Computed values

compound, symmetry, case, method, result, experimental value
In16O17, I-4m2, -, HSE06 hybrid DFT, calculated band gap E_g 1.0 eV, -
Ba3PbTe4, Pmmm, -, r²SCAN+rVV10, modulus of elasticity in shear 19 GPa; E 48 GPa, -
CuHgZnBr5, C222, -, r²SCAN+rVV10, V/N 28 A^3/atom, -
ScS, P6_3/mmc, spin-orbit: if heavy, isotropic Eliashberg theory in r²SCAN, T_c (isotropic Migdal–Eliashberg) 2.4 K, "ScS (Fm-3m): superconducting temperature = 4.8 K (by specific heat, on a polycrystal)"